First-principles data

* wurtzite cadmium(II) sulfide (P6<sub>3</sub>mc, No. 186), under uniaxial strain of +2% in the [0001] direction: r2SCAN+D3(BJ) volume per atom 25.1 Å3/atom; vs measured: unstrained CdS (P63mc): volume 25.12 Å³/atom (diffraction)
* potassium vanadium chloride (KVCl<sub>6</sub>) (R-3, No. 148): PET-OMAD-S (machine-learned potential) volume per atom 24.3 Å3/atom
* iron disilicide (P4/mmm, No. 123), under uniaxial strain of +2% in the [001] direction: vdW-DF3-opt1 volume per atom 12.4 Å3/atom; vs measured: unstrained FeSi2 (P4/mmm): volume 12.88 Å³/atom (diffraction)
* intermetallic AgCu<sub>5</sub> (P4/mmm, No. 123): r²SCAN volume per atom 12.5 Å3/atom
* intermetallic W<sub>5</sub>NbAl<sub>2</sub> (P-4m2, No. 115): PET-OMAD-S (machine-learned potential) volume per atom 15.5 Å3/atom
* CdSiN<sub>2</sub> (I-42d, No. 122): r²SCAN volume per atom 11.8 Å3/atom
* Sc2RuP (Amm2): HSE volume per atom 17.5 Å3/atom
* intermetallic LaPdPt<sub>4</sub> (Cmmm, No. 65): HSE volume per atom 18.6 Å3/atom
* Cu2Al2TeSeS2 (P1): HISS volume per atom 21.3 Å3/atom
* B4 magnesium monoxide: GGA-PBEsol volume per atom 11.9 Å3/atom; vs measured: MgO (Fm-3m): volume 9.33 Å³/atom (298 K, diffraction)
* WP4 (C2/m): GGA-PBEsol volume per atom 16.1 Å3/atom
* lanthanum aluminum platinum germanide (La<sub>2</sub>AlPtGe<sub>2</sub>) (Pc, No. 7): r²SCAN volume per atom 23.5 Å3/atom
* EuAgSF (P4/nmm, No. 129): SevenNet-l3i5 (machine-learned potential) volume per atom 18.9 Å3/atom
* indium sesquioxide (C2/m, No. 12): GGA-PBEsol volume per atom 12.2 Å3/atom; vs measured: In2O3 (R-3c): volume 12.61 Å³/atom (diffraction)
* barium tin sulfide (Ba<sub>3</sub>SnS<sub>4</sub>) (Pmm2, No. 25), under 6 GPa pressure: PET-MAD-S 1.6 (machine-learned potential) volume per atom 27.0 Å3/atom
* magnesium zinc oxide (Mg<sub>5</sub>ZnO<sub>6</sub>) (P-4m2, No. 115), under 3 GPa pressure: rigid-ion Morse (force field) volume per atom 14.5 Å3/atom
* zirconium tin oxide (ZrSnO<sub>4</sub>) (P2<sub>1</sub>2<sub>1</sub>2<sub>1</sub>, No. 19): r²SCAN volume per atom 11.1 Å3/atom
* Ba2PdCuP2 (P-6m2): DFT-LDA volume per atom 22.6 Å3/atom
* BaPdH6 (R-3m): r²SCAN volume per atom 11.9 Å3/atom
* intermetallic Ta<sub>2</sub>Ti<sub>3</sub>Mn (R-3m, No. 166): MACE-MPA-0 (machine-learned potential) volume per atom 16.1 Å3/atom
* Lu4SnC2Bi (P-6m2): PET-OMat-S (machine-learned potential) volume per atom 21.1 Å3/atom
* Ga<sub>2</sub>SbSe (P4/mmm, No. 123): HSE volume per atom 22.1 Å3/atom
* intermetallic V<sub>5</sub>Ir (Cmmm, No. 65): SevenNet-l3i5 (machine-learned potential) volume per atom 13.8 Å3/atom
* intermetallic ScPd<sub>2</sub>Mg<sub>2</sub> (P-3m1, No. 164): SCAN+rVV10 volume per atom 19.0 Å3/atom